Computed values

PBE+D3 predicts that C14 ScOs2 has a net moment of 0.00 μB per atom.
vdW-DF2 predicts that orthorhombic YCu2 in Imma has an energy of formation of -0.39 eV per atom.
rev-vdW-DF2 gives Pt2Al3 in P-3m1 a lattice constant a of 4.217 Å and a lattice constant c of 5.230 Å. In the lab, it shows a = 4.209 Å (hexagonal).
HSEsol predicts that cubic YAl2 in Fd-3m has an isotropic shear modulus of 70.1 GPa, an isotropic Young's modulus of 166 GPa, an isotropic Poisson's ratio of 0.184, an elastic constant C11 of 194 GPa, an elastic constant C12 of 34.4 GPa and an elastic constant C13 of 34.4 GPa. In the lab, it shows a C11 of 171 GPa.
r2SCANh predicts that Gd3Ga5O12 in Ia-3d has an isotropic shear modulus of 89.7 GPa, an isotropic Young's modulus of 231 GPa, an isotropic Poisson's ratio of 0.285, an elastic constant C11 of 294 GPa, an elastic constant C12 of 121 GPa and an elastic constant C13 of 121 GPa. Measurements on it find a shear modulus of 88.3 GPa (garnet, 298 K, Hill average of single-crystal stiffnesses), a Young's modulus of 225 GPa (garnet, single crystal), a Poisson's ratio of 0.282 (garnet, single crystal, 293 K, Hill average of single-crystal constants, adiabatic, ultrasonic pulse), a C11 of 287 GPa (garnet) and a C12 of 114.9 GPa (ultrasonic velocities).
revPBE+D3 gives CeSn3 in Pm-3m a bulk modulus of 69 GPa. When it is measured, the bulk modulus is 54 GPa.
HSE06+D3 gives pyrite-type MnSe2 in Pa-3 (remark: D3 may have made this false) a spin moment of Mn of 4.42 μB. In experiments on it, the ordered moment is 5 μB (pyrite, for Mn).
revPBE+D3 gives cubic BaB6 in Pm-3m an isotropic shear modulus of 139 GPa, an isotropic Young's modulus of 319 GPa, an isotropic Poisson's ratio of 0.148, an elastic constant C11 of 405 GPa, an elastic constant C12 of 24.0 GPa and an elastic constant C13 of 24.0 GPa. Experimentally, it has a Young's modulus of 385 GPa (298 K).
vdW-DF-cx gives tetragonal VMoO5 in P4/n (remark: in its own antiferromagnetic order) a net moment of 0.00 μB per atom.
AM05 gives marcasite FeTe2 in Pnnm a net moment of 0.00 μB per atom.
r2SCAN+rVV10 gives SmCrO3 in Pnma (remark: 4f moments left out) a spin moment of Cr of 2.32 μB.
DD-RSH-CAM with spin-orbit coupling predicts that wurtzite-derived Zn2PN3 (r²SCAN-relaxed geometry) has a theoretical band gap of 4.80 eV. When it is measured, the band gap is 4.2 eV (powder, N K-edge X-ray emission and absorption spectroscopy).
r2SCANh predicts that tetragonal PbO in P4/nmm has a lattice constant a of 3.968 Å and a lattice constant c of 5.381 Å. When it is measured, a = 3.976, c = 5.023 Å (tetragonal).
PBE0 predicts that trigonal Sr5Nb4O15 in P-3c1 has an electronic permittivity of 4.19.
revPBE+D3 predicts that CuMnO2 in C2/m has a bulk modulus of 116 GPa. Experimentally, it has a bulk modulus of 116 GPa (monoclinic distorted delafossite, powder, synchrotron XRD in diamond anvil cell).
G0W0 from HSE06 with spin-orbit coupling gives pyrite-type NiS2 in Pa-3 (r²SCAN-relaxed geometry) a theoretical band gap of 2.30 eV. Experimentally, it has a band gap of 0.3 eV (cubic pyrite, 300 K, optical studies).
HSEsol predicts that C14 TiCr2 in P63/mmc has a volume of 13.0 Å³ per atom. In experiments on TiCr2 (P63/mmc), the volume is 14.05 Å³/atom (diffraction).
HSEsol gives orthorhombic InBr in Cmcm a theoretical band gap of 1.23 eV. In the lab, it shows a band gap of 2.13 eV (single crystal, 2 K, wavelength-modulated absorption).
r2SCANh gives cubic ZrTe3O8 in Ia-3 a lattice constant a of 11.374 Å. As measured, it has a = 11.308 Å (293 K, diffraction).
rVV10 gives monoclinic KSb5S8 in Pc an energy of formation of -0.46 eV per atom.
B3LYP gives rock-salt GdAs a lattice constant a of 5.965 Å. As measured, it has a = 5.864 Å.
PET-OMATPES (a learned potential that was trained on r2SCAN), at its own relaxed structure and not DFT's gives cotunnite-type SnCl2 in Pnma an energy of formation of -1.12 eV per atom. Experimentally, SnCl2 (Pnma) has a formation enthalpy of -325 kJ/mol, or -1.12 eV/atom (298 K).
DFT (PBEsol) predicts that Nb2AlC MAX phase in P6_3/mmc has an energy of formation of -0.58 eV per atom.
revPBE gives bromellite (BeO) a lattice constant a of 2.729 Å and a lattice constant c of 4.431 Å. Experiment gives it a = 2.7, c = 4.39 Å (hexagonal).
r2SCANh gives tetragonal Pb3O4 in P4_2/mbc an energy of formation of -1.14 eV per atom. As measured, it has a formation enthalpy of -171.7 kcal/mol (red lead, 298 K).
r2SCAN meta-GGA predicts that LuNi in Pnma has a lattice constant a of 6.949 Å, a lattice constant b of 4.009 Å and a lattice constant c of 5.317 Å.
HSE06 hybrid DFT predicts that alpha-SrTa2O6 has an energy of formation of -3.13 eV per atom.
r2SCAN+D3 predicts that monoclinic LaVO4 has an energy of formation of -3.29 eV per atom.
r2SCAN+D3 gives AuCu3-type LuPd3 an energy of formation of -0.93 eV per atom.
HSEsol predicts that tetragonal Ca12Al14O33 in I-4 has a theoretical least direct gap of 3.27 eV. As measured, Ca12Al14O33 (C12A7, I-43d) has a band gap of 7.0 eV.
AM05 predicts that pyrite FeS2 in Pa-3 has a lattice constant a of 5.314 Å. When it is measured, a = 5.418 Å (pyrite).
HSEsol predicts that FeSi-type RuGe has an energy of formation of -0.48 eV per atom.